DFT (r2SCAN) run on tetragonal MnCo₅As (space group #123) (remark: doubtful: it relaxed to a cell whose proportions differ from the given one's by over 8%) finished: computed electronic band gap = 0.00 eV
hybrid DFT (HSE06) run on Rb2PbSe2O8 (space group R-3m) finished: computed electronic band gap = 5.27 eV
DD-r2SCANH run on monoclinic Ba₂PbSnSe₃S (space group #6), +2% [001] uniaxial strain, lateral dimensions fixed finished: computed electronic band gap = 2.17 eV
DFT (PBEsol) run on In2AlP2As (space group Cm), at 1 GPa finished: computed electronic band gap = 0.87 eV
PBE0 run on orthorhombic Al₄P₃As (space group #38) finished: computed electronic band gap = 2.73 eV
HISS run on tetragonal LiSbAs₂ (space group #122) finished: computed electronic band gap = 1.58 eV
rVV10 run on monoclinic Sc₂InGaS₆ (space group #6) finished: computed electronic band gap = 1.51 eV
DFT (r2SCAN) run on tetragonal La₂TiNbGe₂ (space group #115), lattice parameters set to Y₂TiNbGe₂ values finished: computed electronic band gap = 0.00 eV
DFT (PBEsol) run on orthorhombic RuCu₅ (space group #65) finished: computed electronic band gap = 0.00 eV
hybrid DFT (HSE06) run on orthorhombic Ag₂AsS₃ (space group #44) (remark: doubtful: it relaxed to a cell whose proportions differ from the given one's by over 8%) finished: computed electronic band gap = 0.00 eV
hybrid DFT (HSE06) run on In3GaAs4 (space group R3m), on the lattice of In3GaP4 finished: computed electronic band gap = 0.81 eV; vs measured: unstrained In0.75Ga0.25As (alloy, F-43m): band gap 0.57 eV (12 K, band-to-band photoluminescence peak)
AM05 run on rhombohedral CdZnIn₄O₈ (space group #160), -0.8% (0001) biaxial strain finished: computed electronic band gap = 0.52 eV
DFT (PBEsol) run on tetragonal TaAgNiCu (space group #119) finished: computed electronic band gap = 0.00 eV
optB88-vdW run on KNaPb2Br6 (space group R3), +2.4% uniaxial strain along [1-100], other dimensions held finished: computed electronic band gap = 2.74 eV
hybrid DFT (HSE06) run on orthorhombic K₂MgTe₂ (space group #72), lattice parameters set to K₂CdTe₂ values finished: computed electronic band gap = 3.13 eV
evGW@r2SCAN run on orthorhombic Rb₄Al₃GaSi₂Ge₂ (space group #44) finished: computed electronic band gap = 0.44 eV